Q: What does MS-PBEl give for tetragonal Mo4W2Nb (I4mm) (remark: doubtful: it includes the strain energy of another functional's geometry)?
A: The formation enthalpy is -0.05 eV per atom.

Q: What does SevenNet-0 (machine-learned potential) give for rhombohedral MoV3Ti2 (R-3m) (remark: doubtful: it relaxed to a cell whose proportions differ from the given one's by over 8%)?
A: The formation enthalpy is -0.07 eV per atom.

Q: What does PET-OMat-S (machine-learned potential) give for cubic AuSn (Pm-3m)?
A: The formation enthalpy is -0.08 eV per atom.
Experiment gives AuSn (P63/mmc) a formation enthalpy of -30.5 kJ/mol, or -0.158 eV per atom (at 273 K, by metal solution calorimetry).

Task: estimate the DFT-r2SCAN result for tetragonal Hg3S2Se (P-4m2) (P-4m2 ordered phase, 22% dissimilar pairs).
Answer: formation enthalpy -0.21 eV per atom

Task: estimate the rVV10 result for triclinic C38H52N2Te2 (P-1) (remark: doubtful: the cell isn't fully relaxed).
Answer: formation enthalpy -0.13 eV per atom

Q: What does DFT (LDA) give for orthorhombic HHgOF (Pmn21) (remark: doubtful: it includes the strain energy of another functional's geometry)?
A: The formation enthalpy is -1.31 eV per atom.

Task: estimate the rMS-RPBEl result for cubic ZnPd2Cd (Fm-3m).
Answer: formation enthalpy -0.42 eV per atom

Task: estimate the DFT-PBEsol result for orthorhombic Ir5Nb2Ta2 (Immm).
Answer: formation enthalpy -0.53 eV per atom